First-principles data

YCuAl2 (space group Cmcm); DFT (LDA); calculated E$_g$: 0.00 eV
SrLaAgSe$_3$ (space group No. 63); DFT-HSE06; calculated E$_g$: 2.27 eV
CuAgZnSiSTe$_3$ (space group No. 1); PBEsol0; calculated E$_g$: 1.71 eV
HfPt$_2$S$_3$Se$_3$ (space group No. 8); HISS+SOC; calculated E$_g$: 1.70 eV
WSe$_3$ (space group No. 204), -1% (001) biaxial strain; DFT-r2SCAN; calculated E$_g$: 0.00 eV
AgNbSe3 (space group Cmcm); WC; calculated E$_g$: 0.00 eV
Sc$_2$ZnAl (space group No. 123), under biaxial strain of +3% in the (110) plane, other dimensions fixed; DFT-HSE06; calculated E$_g$: 0.00 eV
Ga$_3$PSb$_2$ (space group No. 156), P = 1 GPa; DFT-HSE06; calculated E$_g$: 0.00 eV
W$_3$MoSe$_2$Te$_6$ (space group No. 156); r2SCANh; calculated E$_g$: 0.63 eV
LiF (space group No. 225), +1.6% (110) biaxial strain; DFT (LDA); calculated E$_g$: 9.00 eV; vs experiment: unstrained LiF (Fm-3m): band gap 13.6 eV (direct)
alpha-V$_2$O$_5$, +3% uniaxial strain parallel to [010]; GW (G0W0@r2SCAN); calculated E$_g$: 3.47 eV; vs experiment: unstrained V2O5 (Pmmn): band gap 2.2 eV
HgIn$_2$Se$_4$ (space group No. 111); B1WC; calculated E$_g$: 1.49 eV; vs experiment: HgIn2Se4 (I-4): band gap 1.45 eV